First-principles data

compound  space group  system  theory  remark  result  experimental value
ZrNa4Se4  #137  face: (0 0 1)  r²SCAN+rVV10, with faces that a learned potential relaxed and DFT didn't  -  formation energy of a 5 nm nanoparticle from MLIP-relaxed slabs (no DFT relaxation) -1.287 eV per atom  -
KAg2SbS4  I-42m  -  DD-RSH-CAM with spin-orbit coupling  -  theoretical bandgap energy 1.9 eV  -
OsZr8Hf7O32  #1  -  DFT-r2SCAN  the magnetic order is undecided  largest atom-resolved magnetic moment 0.95 μ_B; spontaneous magnetization 0.04 T; energy of the lowest non-ferromagnetic order relative to the ferromagnetic state 0.0 meV per magnetic atom  -
HfTaSe  P4/nmm  -  DFT-r2SCAN  -  ΔE_f -0.9 eV per atom  -
Zn16CuAg7B8O32  #121  -  r²SCANh  -  atomic volume 10 Å³/atom  -
Sb8Te3  #166  -  r²SCAN+D4  -  atomic volume 32 Å³/atom  -
PbCd6O8  Fm-3m  neutral Cd vacancy  DFT-r2SCAN  -  change in net magnetic moment per vacancy 0.00 μ_B  -
In3AlO6  R-3  interstitial P  a hydrogen-like model (on r²SCAN's band mass)  a hydrogen-like estimate  donor CTL below the CB minimum 0.03 eV  -
InGa2As3  Cc  -  DFT-r2SCAN  -  modulus of rigidity (G) 40 GPa; E 100 GPa  -
Sn2Ag6Sr  #123  -  DFT-r2SCAN  -  modulus of rigidity (G) 22 GPa; E 58 GPa  -
Pb2Ag  #140  without spin polarization  DFT-r2SCAN  -  ΔE_f 0.0 eV per atom  -
Ta4VGe3  I4/mcm  -  DFT-r2SCAN  -  K_0 202 GPa  -
Co2VAl  Fm-3m  (110) surface  DFT-r2SCAN  -  r2SCAN-calculated energy of nondissociative adsorption of NH3 -1.15 eV  -
Zr5TaSi4  P4/m  -  DFT-r2SCAN  -  modulus of rigidity (G) 103 GPa; E 252 GPa  -
Sr4LiB3N6  #229  -  DFT-r2SCAN  -  ΔE_f -1.3 eV per atom  -
PdHoAs(210) surface  #62  -  DFT-r2SCAN  -  carbon adsorption energy calculated with the r²SCAN functional 3.522 eV; CH3 adsorption energy (r2SCAN) 0.97 eV; r2SCAN adsorption energy of C relative to that of CH3 2.55 eV  -
ScGeO(102) surface  #129  -  DFT-r2SCAN  -  surface energy 1.0 J m⁻²  -
CuInSnS4  P4322  -  DD-r²SCANH with spin-orbit coupling  -  theoretical bandgap energy 1.8 eV  CuInSnS4 (alloy, Fd-3m): band gap 1.52 eV (UV-vis-NIR spectroscopy)
BTe  P63/mmc  -  DFT-HSE06  -  theoretical minimum direct band gap 3.10 eV  -
Ga4AsP3  P-43m  -  DFT-r2SCAN  -  K_0 84 GPa  -
GaLaSe2  #166  -  G0W0@r²SCAN  -  theoretical E_g^QP (G₀W₀) 1.64 eV  -
Zr6InN4  #63  face: (1 3 0), rich: N  DFT (LDA)  -  (130) surface energy γ for the lowest-energy termination at the nitrogen-rich limit 1.69 J m⁻²; WF of the (130) termination with the lowest surface energy at the N-rich chemical potential limit 3.54 eV  -
Ca6K2Si4O15  #13  -  DFT-r2SCAN  -  atomic volume 13 Å³/atom  -
Sn2HgAs2(10-14) surface  #166  -  r²SCAN+rVV10  -  surface energy 0.5 J m⁻²  -